{"compound": "Bi2ZnPd9", "space_group": "P4/mmm", "system": "Zn_Pd× (site 4 of 4), cell size N_atoms = 24", "method": "r2SCAN+SOC", "density of states within about 0.4 eV of the Fermi level [states/eV per atom]": 0.389}
{"compound": "RhY6Te2", "space_group": "P31m", "system": "S_Te, sublattice concentration 1/6", "method": "GGA-PBEsol", "density of states within about 0.4 eV of the Fermi level [states/eV per atom]": 1.004}
{"compound": "V5Ta5Si6", "space_group": "Amm2", "method": "optB88-vdW", "density of states within about 0.4 eV of the Fermi level [states/eV per atom]": 0.707}
{"compound": "B2 iron monoaluminide", "experiment": "ordered moment 0 μB (for Fe)", "method": "optB86b-vdW", "density of states within about 0.4 eV of the Fermi level [states/eV per atom]": 1.190, "spin polarisation near the Fermi level [%]": -54.70, "largest spin moment on one atom [μB]": 0.665}
{"compound": "In9Ag2Sr3", "space_group": "C2/m", "system": "H_i×, cell size N_atoms = 28", "method": "optB88-vdW", "density of states within about 0.4 eV of the Fermi level [states/eV per atom]": 0.312}
{"compound": "Sc7Si2Te2", "space_group": "Imm2", "system": "In substituting for Si, 1 in 6", "method": "GGA-PBEsol", "density of states within about 0.4 eV of the Fermi level [states/eV per atom]": 1.035}
{"compound": "WTi2C2", "space_group": "R3m", "system": "Mo_W, 25% Mo-doped", "method": "HISS", "density of states within about 0.4 eV of the Fermi level [states/eV per atom]": 0.174}
{"compound": "Cu2Ti3O", "space_group": "P4_132", "system": "Mn_Cu, sublattice concentration 1/8", "method": "GGA-PBEsol", "density of states within about 0.4 eV of the Fermi level [states/eV per atom]": 0.928, "spin polarisation near the Fermi level [%]": 0.06, "net spin moment of the cell [μB]": 0.913, "largest spin moment on one atom [μB]": 1.869}
{"compound": "GaPdLa", "space_group": "P-6m2", "method": "r2SCAN+SOC", "density of states within about 0.4 eV of the Fermi level [states/eV per atom]": 0.708}
{"compound": "SnGe11", "space_group": "R3", "system": "P_Ge (site 2 of 7), sublattice concentration 1/44", "method": "DFT-LDA", "density of states within about 0.4 eV of the Fermi level [states/eV per atom]": 0.155}
{"compound": "CuIr4Y2P3", "space_group": "P-4m2", "system": "V_Cu×, cell size N_atoms = 40", "method": "GGA-PBEsol", "density of states within about 0.4 eV of the Fermi level [states/eV per atom]": 0.348}
{"compound": "A15 V3Ge", "system": "Mg_Ge, sublattice concentration 1/8", "method": "mBEEF", "density of states within about 0.4 eV of the Fermi level [states/eV per atom]": 1.213}
{"compound": "MgCdTe2", "space_group": "C2/m", "method": "GGA-PBEsol", "remark": "doubtful: the average over energy may be far from the value at the Fermi level itself, and can even change the other way", "density of states within about 0.4 eV of the Fermi level [states/eV per atom]": 0.327}
{"compound": "AlCu4", "space_group": "P2_13", "system": "Pb_Al, sublattice concentration 1/8", "method": "BEEF-vdW", "density of states within about 0.4 eV of the Fermi level [states/eV per atom]": 0.244}
{"compound": "Y2AgSn", "space_group": "P4/mmm", "method": "WC", "density of states within about 0.4 eV of the Fermi level [states/eV per atom]": 0.797}
{"compound": "PtSeTe", "space_group": "P3m1", "system": "Pt_i×, cell size N_atoms = 45", "method": "r2SCAN+D3(BJ)", "density of states within about 0.4 eV of the Fermi level [states/eV per atom]": 0.359}
{"compound": "Bi3Sc9CN2", "space_group": "P-3m1", "method": "TM", "density of states within about 0.4 eV of the Fermi level [states/eV per atom]": 0.811}
{"compound": "4Hb-tantalum disulfide", "space_group": "P6_3/mmc", "system": "Gd_Ta (site 2 of 2), 6.25% Gd-doped", "method": "rVV10+SOC", "density of states within about 0.4 eV of the Fermi level [states/eV per atom]": 0.509, "largest spin moment on one atom [μB]": 6.728, "largest orbital moment on one atom, in size [μB]": 0.020}
{"compound": "SnZnCa2", "space_group": "P4/mmm", "system": "V_Ca×, cell size N_atoms = 32", "method": "GGA-PBEsol", "density of states within about 0.4 eV of the Fermi level [states/eV per atom]": 0.403}
{"compound": "La4SbTe7", "space_group": "P-4m2", "system": "Se substituting for Te (site 2 of 5), 1 in 14", "method": "GGA-PBEsol", "remark": "doubtful", "density of states within about 0.4 eV of the Fermi level [states/eV per atom]": 0.208}
{"compound": "Nb7Ta2", "space_group": "C2/m", "method": "r2SCAN+rVV10", "density of states within about 0.4 eV of the Fermi level [states/eV per atom]": 1.338}
{"compound": "AgRuSc4", "space_group": "P4/mmm", "system": "V_Sc× (next to 4 Ag and 9 Sc), cell size N_atoms = 24", "method": "HISS", "density of states within about 0.4 eV of the Fermi level [states/eV per atom]": 0.542}
{"compound": "MgLa2Al7", "space_group": "P-4m2", "system": "Pb substituting for Al (site 2 of 5), 1 in 28", "method": "GGA-PBEsol", "density of states within about 0.4 eV of the Fermi level [states/eV per atom]": 0.474}
{"compound": "Cu3Au", "space_group": "I4/mmm", "method": "HSE12s", "density of states within about 0.4 eV of the Fermi level [states/eV per atom]": 0.233}